Simulation summary

[PET-MAD-S 1.6 (machine-learned potential)] SnHfSe2Te2, two-dimensional structure, in-plane εxx = εyy = -1.5%: strain energy = 3.860 meV/atom, mean in-plane stress (σxx + σyy)/2 (negative in compression) = -0.946 N/m
[MS2] HfNbTa4C4 (C2/m, no. 12): volume per atom = 13 Å3/atom
[PBEsol] Ag2LiCl2Br (P3m1), -1.5% biaxial strain in the (0001) plane: hole effective mass (harmonic mean over directions) = 0.727 m₀, strain energy = 1.218 meV/atom, mean in-plane stress σ∥ (positive = tensile) = -0.593 GPa
[r2SCAN] AlCuCaSb2 (P3m1, no. 156), ε_biax = +1.5% in the (0001) plane, all other strains zero: density of states within about 0.2 eV of the Fermi energy = 0.057 states/eV per atom
[PBE] fluorite-type lutetium dihydride (Fm-3m, no. 225), (111) biaxial strain, ε = -0.5%: lowest optical phonon frequency at Γ (imaginary shown as negative) = 948.9 cm^-1
[MACE-MPA-0 (machine-learned potential)] Ti3NbSi2Ge2 (Pmmm, no. 47), +0.75% [001]/[010] shear strain: strain energy = 0.045 meV/atom, τ = 0.123 GPa
[PET-OMAD-S (machine-learned potential)] Mn4WVCr2 (R-3m, no. 166), (0001) biaxial strain, ε = +0.75%: strain energy = 1.157 meV/atom, mean in-plane stress σ∥ (positive = tensile) = 2.124 GPa
[PBE] RuLaBa2Se6 (R-3, no. 148), under 1.5 GPa pressure: net magnetization = 0.3 μB per atom
[PBE] NiCoFe (Amm2, no. 38), (001) biaxial strain, ε = +3%: density of states within about 0.2 eV of the Fermi energy = 0.939 states/eV per atom, degree of spin polarisation around EF = -64.80 %, largest on-site spin moment = 2.547 Bohr magnetons
[PBE] NbTaSe5 (I4mm, no. 107): density of states within about 0.2 eV of the Fermi energy = 0.524 states/eV per atom
[PBE] CrW2S6O3 (Cmmm, no. 65): volume per atom = 24 Å3/atom
[PBE] AlGaCo8Y2 (Cmmm, no. 65): density of states within about 0.4 eV of the Fermi energy = 1.325 states/eV per atom, degree of spin polarisation around EF = -57.14 %, largest on-site spin moment = 1.165 Bohr magnetons
[GFN1-xTB (tight binding)] Co4GeSi3 (R3, no. 146), uniaxial strain ∥ [1-100]: +2%, transverse dimensions constant: strain energy = 3.937 meV/atom, axial stress under uniaxial loading (tensile positive) = 5.234 GPa
[MACE-MPA-0 (machine-learned potential)] TiTaAgCu2 (I4mm): lowest optical phonon frequency at Γ (imaginary shown as negative) = 72.76 cm^-1
[PBEsol] La4Se3O4 (Amm2, no. 38): calculated minimum vertical band gap = 1.183 eV; vs experiment: band gap 1.9 eV (powder, diffuse reflectance)
[PBEsol] Pb2GeSi5 (Cmm2, no. 35), using the Sn2GeSi5 cell parameters: density of states within about 0.2 eV of the Fermi energy = 0.058 states/eV per atom
[PBE] Nb2SnBa3O9 (P-3m1, no. 164), +2.25% [11-20]/[1-100] shear strain (remark: doubtful): average electron effective mass = 1.13 m₀
[PET-OMat-S (machine-learned potential)] NbTa5C2N4 (Cm, no. 8), uniaxial strain ∥ [001]: +3%, transverse dimensions constant: strain energy = 15.31 meV/atom, axial stress under uniaxial loading (tensile positive) = 13.59 GPa
[r²SCAN+D3(BJ)] molybdenum(IV) selenide (P2_1/m, no. 11): theoretical density = 6.715 g/cm³, avg. NN distance rNN = 2.534 Å, unit-cell parameter a = 5.928 Å, b-axis length = 3.292 Å, c lattice constant = 12.91 Å, angle between the a and c axes of the conventional cell = 94.25 deg; vs experiment: MoSe2 (P63/mmc): density 6.9 g/cm³
[PBE] V4BAsP (P-62m): net magnetization = 0.0 μB per atom
[PBE+D3(BJ)] TiMoSe4 (P-3m1): formation energy from the elements = -0.8 eV/atom
[GFN1-xTB (tight binding)] zirconium(IV) selenide (P-3m1, no. 164), under 3 GPa pressure (remark: doubtful: it relaxed to a cell whose proportions differ from the given one's by over 8%): density of states within about 0.2 eV of the Fermi energy = 1.362 states/eV per atom, mean Fermi speed = 0.505 10⁵ m/s
[EAM (force field)] Co2PtPd (Pmmm), +0.75% biaxial strain in the (001) plane: volume per atom = 13 Å3/atom
[r2SCAN] GaCo2Fe (Cmmm, no. 65), (001) biaxial strain, ε = +3%: volume per atom = 12 Å3/atom; vs experiment: unstrained GaCo2Fe (Fm-3m): volume 11.80 Å³/atom (diffraction)